According to GW (G0W0 from PBE), Sn3GeO4 (space group Cm) (pressure: 8 GPa) has a computed band gap of 1.18 eV.
According to r2SCAN meta-GGA, B2 CoAl (space group Pm-3m) (at 9 GPa) has a density of states within about 0.2 eV of the Fermi level of 0.317 states/eV per atom, a mean Fermi velocity of 3.150 10⁵ m/s and a melting point of 2770 K. Measurements on CoAl (cubic, Pm-3m) at ambient pressure find a melting point of 1900 K (melting or decomposition, not distinguished).
At the DFT (PBEsol) level, the yttrium scandium nitride YSc2N3 (space group P4/mmm) shows a bulk modulus of 193 GPa.
At the DFT (PBE) level, the strontium aluminum arsenide Sr3AlAs3 (space group Cmce) (-4.5% strain along [100], no Poisson relaxation) shows a computed band gap of 0.93 eV.
At the MACE-MPA-0 (machine-learned potential) level, BiAsO4 (space group Cmmm) shows a lowest optical phonon at the zone centre (negative if imaginary) of 49.35 cm⁻¹.
At the WC level, cubic AlLaO3 (+3.38% [001]/[110] shear strain) shows a computed smallest direct gap of 3.381 eV. Measurements on unstrained AlLaO3 (perovskite, R-3c) find a band gap of 5.6 eV.
According to SevenNet-0 (machine-learned potential), CuInO2 (space group P3m1) has a volume of 14.2 Å³ per atom. In experiments on CuInO2 (R-3m), the volume is 13.60 Å³/atom (diffraction).
According to DFT (PBEsol), HgMnSSe (space group Cm) (+4.5% biaxial strain in the (001) plane) has a magnetic moment of 0.00 μB per atom.
According to DFT-LDA, BaSr2Zn3O6 (space group C2) has a volume of 14.9 Å³ per atom.
According to DFT (PBE), the tungsten molybdenum nitride W3Mo5N8 (space group P-3m1) ((0001) plane strained biaxially by -3%, remaining dimensions unchanged) has a density of states within about 0.4 eV of the Fermi level of 0.363 states/eV per atom.
At the DFT (PBE) level, PtNiCu2 (space group Pmm2) shows a density of states within about 0.2 eV of the Fermi level of 0.995 states/eV per atom, a mean Fermi velocity of 2.709 10⁵ m/s, a largest spin moment on one atom of 0.170 μB, a Drude plasma energy (mean over directions) of 4.938 eV and a resistivity times mean free path, ρλ (mean over directions) of 8.365 10⁻¹⁶ Ω m².
According to DFT (PBE), B2 AlIr (space group Pm-3m) (remark: doubtful) has a density of states within about 0.2 eV of the Fermi level of 0.254 states/eV per atom.
According to rigid-ion Morse (force field), rutile GeO2 (space group P4_2/mnm) (pressure: 9 GPa) (remark: without LO-TO splitting) has a highest zone-center phonon of 1016 cm⁻¹. In the lab, GeO2 (rutile-type, P42/mnm) at ambient pressure shows a highest zone-centre phonon of 873 cm⁻¹ (300 K, micro-Raman spectroscopy).
According to DFT (PBE), the Fe-Co-Pt-Ni compound Fe2CoPtNi8 (space group Amm2) (under uniaxial strain of -3.6% in the [001] direction) has a density of states within about 0.4 eV of the Fermi level of 1.005 states/eV per atom, a spin polarisation near the Fermi level of -53.89 % and a largest spin moment on one atom of 2.855 μB.
According to HSEsol, the indium gallium aluminum nitride InGaAl2N4 (space group P-42m) has a computed band gap of 2.92 eV.
At the rSCAN level, SrPbTi2O6 (space group P4/mmm) shows a formation energy of -3.04 eV per atom.
At the DFT (PBE) level, Mn3SnP (space group R-3m) shows a magnetic moment of 0.00 μB per atom.
At the DFT (PBE) level, a sheet of InSbSe3 (remark: doubtful) shows an electron affinity of 5.11 eV.
According to DFT-LDA, the gallium sulfide GaS (space group P6_3/mmc) (starting from the NiAs-type structure) has a density of states within about 0.2 eV of the Fermi level of 0.298 states/eV per atom and a mean Fermi velocity of 7.397 10⁵ m/s.
At the HSE06@PBE level, Li2SbNbO6 (space group P4/m) shows a computed band gap of 3.40 eV.
At the HSE06 hybrid DFT level, Sn3Ge3N8 (space group R3) shows a computed smallest direct gap of 1.665 eV.
At the DFT (PBE) level, the tantalum vanadium boride Ta3VB4 (space group Pm) shows a mean distance from the Ta site to its 7 nearest neighbours of 2.408 Å.
At the rigid-ion Morse (force field) level, ZrGeSi2O8 (space group C2/m) (under biaxial strain of +2.4% in the (001) plane) shows a volume of 9.9 Å³ per atom.
According to rigid-ion Morse (force field), rocksalt ZnO (space group Fm-3m) ((110) plane strained biaxially by -3%, remaining dimensions unchanged) has an energy relative to the unstrained cell of 26.04 meV/atom and a mean in-plane stress, positive in tension of -16.70 GPa.
At the DFT (PBE) level, TaVO5 (space group P2/m) (remark: doubtful: it relaxed to a cell whose proportions differ from the given one's by over 8%) shows a formation energy of -2.53 eV per atom.
According to MACE-MPA-0 (machine-learned potential), Al2PAs (space group R3m) (+2.4% [0001]/[1-100] shear strain) has an energy relative to the unstrained cell of 1.351 meV/atom and a shear stress of 0.817 GPa.
At the WC level, the ruthenium cobalt boride RuCoB2 (space group P2_1/m) shows a density of states within about 0.2 eV of the Fermi level of 0.529 states/eV per atom.
According to DFT (PBEsol), CSiO4 (space group P2_1) has a computed band gap of 6.27 eV.
According to MS2, the iridium nickel germanide IrNiGe2 (space group Pmn2_1) has a computed band gap of 0.00 eV.
At the DFT (PBE) level, the tungsten molybdenum selenide WMoSe4 (space group Pmma) (under biaxial strain of +1% in the (001) plane) shows a computed smallest direct gap of 1.128 eV. Experimentally, unstrained WMoSe4 (alloy, P63/mmc) has a smallest direct gap of 1.6 eV (80 K, reflectance).
At the r2SCAN meta-GGA level, the Nb-W-Ta compound NbW2Ta (space group P4mm) shows a density of states within about 0.2 eV of the Fermi level of 0.587 states/eV per atom and a mean Fermi velocity of 7.359 10⁵ m/s.
According to DFT (PBEsol), the zirconium titanium oxide ZrTiO4 (space group Pmn2_1) (under biaxial strain of +1% in the (001) plane) has a longest distance from O to its first shell of neighbours of 2.090 Å and a strain normal to the (001) plane of -1.614 %.